DFT results

[HSE06] CaCd₁₅O₁₆ (Im3̄m): mass per unit volume = 7.87 g/cc, energy above the convex hull of competing phases = 0 meV/atom
[RPBE] (101) BaSrBi₃ surface (Pnna): RPBE-calculated hydrogen adsorption energy ΔE_H* = 0.47 eV, ΔE_ads(NH₂) at the RPBE level = -0.14 eV, DFT-RPBE adsorption energy of atomic hydrogen minus that of NH₂ = 0.61 eV
[HSEsol] double perovskite tricalcium tungstate: V/N = 13 Å^3/atom [experiment: volume = 12.91 Å³/atom (diffraction)]
[r2SCAN] Zr₈Al₁₆C₁₉F (R3m), non-spin-polarized: calculated electronic band gap = 0.0 eV